HSE06@PBE gives InGaPAs in Pmn2₁, #31 a calculated E_g^dir of 1.190 eV.
r²SCAN predicts that Pb3ZrTi2O9 in P4/mmm (at 3 GPa) has a conduction-band effective mass of 0.77 m₀.
HSE06 predicts that Fe₅Pt₃ in I4/mmm, #139 has an E_f of -0.39 eV per atom.
MACE-MPA-0 (machine-learned potential) gives Li₂Ta₂SeO₃ in P3m1, #156 a bulk modulus K of 128 GPa.
PBEsol predicts that full-Heusler TiRu₂Si (uniaxial strain ∥ [110]: -0.5%) has a volume per atom of 13.0 Å^3/atom.
LDA predicts that WSn₂S₅Se in P3m1, #156 has a D(E) averaged from about 0.2 eV below to about 0.2 eV above E_F of 0.182 states/eV per atom.
GAM gives PbBi₂S₄ in R-3m, #166 a calculated E_g^dir of 1.112 eV.
r²SCAN gives Cd₄SnSe₅ in R-3m, #166 a volume per atom of 23.8 Å^3/atom.
PBEsol gives Fe₆Co in R-3m, #166 (at 3 GPa) a volumetric strain of -1.382 %.
SCAN predicts that Fe₃Co in Cmmm, #65 has a D(E) averaged from about 0.2 eV below to about 0.2 eV above E_F of 0.430 states/eV per atom, an average electron speed at the Fermi level of 5.110 10⁵ m/s, a degree of spin polarisation around E_F of -24.04 % and a highest spin moment of any atom of 2.670 μ_B.
HSE06 gives TiMo2Al2 in P4/mbm (-2.4% biaxial strain in the (110) plane) a calculated bandgap energy of 0.00 eV.
RPA@r2SCAN predicts that Mo4GaGeC2 in P-6m2 has an E_f of -0.12 eV per atom.
PBEsol gives RhNiTi₂Al₄ in Imm2, #44 a D(E) averaged from about 0.4 eV below to about 0.4 eV above E_F of 0.694 states/eV per atom, a G_VRH of 48.70 GPa, an E_Hill of 131.1 GPa, an isotropic Poisson ratio (VRH) of 0.346, a v_L (polycrystal) of 6.220 km s⁻¹ and an aggregate shear-wave velocity V_S of 3.020 km s⁻¹.
HSE06 gives ScZn3AlO6 in R3m (-0.75% biaxial strain in the (11-20) plane) a volume per atom of 11.2 Å^3/atom.
OFR2 gives Ca2MnO3 in Immm (+2.4% uniaxial strain along [010]) a highest spin moment of any atom of 4.425 μ_B.
MACE-MPA-0+D3(BJ) (machine-learned potential) gives BaSc₂HfO₆ in P4/mmm, #123 an E_f of -3.10 eV per atom.
LAK predicts that Na2O in Pnma (remark: doubtful: it includes the strain energy of another functional's geometry) has an E_f of -1.39 eV per atom. In experiments on Na2O (Fm-3m), the formation enthalpy is -100.7 kcal/mol, or -1.456 eV/atom (298 K).
HSE06 predicts that BiO₂ in C2/c, #15 (-3% isotropic strain within the (100) plane) has a volume per atom of 13.7 Å^3/atom. As measured, unstrained BiO2 (C2/c) has a volume of 13.98 Å³/atom (diffraction).
r²SCAN predicts that C₆H₁₂CuN₂O₈ in P-1, #2 has a highest spin moment of any atom of 0.683 μ_B.
HSE06+D3 gives alpha-CO a volume per atom of 22.1 Å^3/atom.
LAK gives Nb₃CoNi₂Si₃ in P3m1, #156 (+1% isotropic strain within the (0001) plane) (remark: doubtful: the average over energy may be far from the value at the Fermi level itself, and can even change the other way) a D(E) averaged from about 0.2 eV below to about 0.2 eV above E_F of 0.455 states/eV per atom.
MACE-MPA-0+D3(BJ) (machine-learned potential) predicts that Li₃NbO₄ in C2/m, #12 has a bulk modulus K of 110 GPa.
r2SCAN+D3(BJ) predicts that C₁₀H₂₄Cu₂N₄O₈ in P-1, #2 (at 4 GPa) (remark: not the ground state) has a net magnetic moment μ of 0.04 μ_B/atom.
mBEEF predicts that CO₂ in P4₂/mnm, #136 (remark: doubtful: it includes the strain energy of another functional's geometry) has an E_f of -1.43 eV per atom.